Task: estimate the r²SCAN result for the (001) surface of rock-salt MgSe (Fm-3m) (13.6 Å film).
Answer: theoretical band gap 2.5 eV
As measured, bulk MgSe (zinc blende, F-43m) has a band gap of 4.05 eV (300 K).

Q: What does WC give for MgFeF4 (100) (No. 65) (10.0 Å thick layer)?
A: The theoretical band gap is 0.0 eV.

Task: estimate the PBE result for the (110) surface of zinc-blende SiGe (F-43m) (3.9 Å film, hydrogen-capped).
Answer: theoretical band gap 2.1 eV
In the lab, Si0.5Ge0.5 (alloy, amorphous) shows an optical gap of 1.43 eV (film, hydrogenated a-Si,Ge:H, about 50 at.% Ge, magnetron sputtered, Tauc plot).

Q: What does PBE give for the (111) surface of PdTe2 (Pa-3) (3.8 Å film)?
A: The theoretical band gap is 0.0 eV.
When bulk PdTe2 (C6, P-3m1) is measured, the band gap is 0 eV (a metal, no gap).

Task: estimate the LDA result for LaYO3 (No. 156).
Answer: theoretical band gap 3.9 eV

Q: What does GW (G0W0 from PBE) give for rock-salt KH?
A: The theoretical band gap is 5.9 eV.

Task: estimate the PBEsol+D3(BJ) result for the (10-10) surface of 4H-SiC (P63mc) (10.7 Å film, hydrogen-capped).
Answer: theoretical band gap 2.4 eV
Measurements on bulk SiC (4H, P63mc) find a band gap of 3.3 eV (approximate).

Q: What does r²SCAN give for ordered Zn0.4Cd0.6S0.8Te0.2 (No. 119)?
A: The theoretical band gap is 0.8 eV.

Task: estimate the PBEsol result for NaCl-type InTe (110) (17.4 Å thick layer).
Answer: theoretical band gap 0.0 eV
Measurements on bulk InTe (tetragonal TlSe-type, I4/mcm) find a band gap of 0.4 eV (77 K, scanning tunnelling spectroscopy).

Task: estimate the PBE0@PBE result for a (110)-oriented film of InP (~8 Å thick, outermost P replaced by As).
Answer: theoretical band gap 2.4 eV

Task: estimate the HSE06@PBE result for ordered In0.5Al0.5N (010) (No. 26) (5.8 Å thick layer).
Answer: theoretical band gap 2.3 eV
Experimentally, In0.5Al0.5N (alloy, wurtzite, P63mc) has an optical gap of 2.56 eV (film, sputtered on sapphire, degenerate n-type 10^20-10^21 cm-3, Burstein-Moss shifted).

Q: What does HSE06 give for CuInSSe (11-20) (No. 160) (8.0 Å thick layer)?
A: The theoretical band gap is 1.2 eV.
As measured, bulk CuInSSe (alloy, I-42d) has a band gap of 1.2 eV.

Q: What does LDA give for Cr2SbTe (11-20) (No. 187) (4.0 Å thick layer)?
A: The theoretical band gap is 0.0 eV.

Task: estimate the PBE result for ordered Ba0.5Sr0.5FCl (110) (No. 74) (6.5 Å thick layer).
Answer: theoretical band gap 5.0 eV

Task: estimate the vdW-DF result for the (001) surface of rock-salt CaO (Fm-3m) (14.2 Å film) (remark: doubtful).
Answer: theoretical band gap 3.7 eV
As measured, bulk CaO (Fm-3m) has a band gap of 7.0 eV.

Q: What does HSE06 give for ordered In0.5Ga0.5P0.5As0.5 (11-20) (No. 160) (4.1 Å thick layer)?
A: The theoretical band gap is 2.4 eV.